AlW7 [P4/mmm] / PBEsol / volume 15.5 Å³ per atom
C6H6FNO [P2_1] / HISS+SOC / calculated band gap 5.36 eV
AgCuIn2S4 [I-42m], under +3.38% shear between [001] and [110] / HSE06 / calculated smallest direct gap 1.205 eV / median energy of the optical transitions 6.512 eV / energy relative to the unstrained cell 2.410 meV/atom / shear stress 1.012 GPa
hexagonal close-packed Ni, uniaxial strain ∥ [0001]: +3% / PET-OMat-S (machine-learned potential) / volume 11.0 Å³ per atom [experimental value: unstrained Ni (Fm-3m): volume = 10.94 Å³/atom (diffraction)]
ordered ZnTe0.5Se0.5 [P-4m2] / r²SCAN / volume 25.6 Å³ per atom
ordered Hf0.5Ti0.5SnS4 [C2/m], ε_biax = +1.2% in the (001) plane / HSE06 / calculated smallest direct gap 0.918 eV / energy relative to the unstrained cell 1.810 meV/atom / mean in-plane stress, positive in tension 1.234 GPa
Ba5B3O9F [Cm] / r²SCAN / density 4.681 g/cm³ / mean distance to the nearest neighbour 1.802 Å / lattice constant a 8.890 Å / lattice constant b 17.39 Å / lattice constant c 4.142 Å / β of the conventional cell 102.3 °
BaLuCuS3 [Cmcm] / PBEsol / volume 21.5 Å³ per atom
Mg4CdS4Te [I4/m] / SG4 / calculated band gap 1.07 eV
LaPt [P6_3/mmc] / PBEsol / elastic Debye temperature 172.1 K
YB2C [Pmma], on the lattice of UB2C / PBEsol / density of states within about 0.2 eV of the Fermi level 0.233 states/eV per atom
CaSn2Zn3O6 [P4mm] / r²SCAN+D3(BJ) / volume 15.6 Å³ per atom